First-principles data

tetragonal Mo<sub>2</sub>B (space group I4/mcm, tetragonal) by r²SCAN => shear modulus 157 GPa, Young's modulus 402 GPa, Poisson ratio 0.28, density 9.24 g/cm³, hydrostatic bulk modulus 305 GPa, universal anisotropy index 0.04 [observed: density 9.3 g/cm³, bulk modulus 310 GPa (powder, XRD in a diamond anvil cell to 40 GPa)]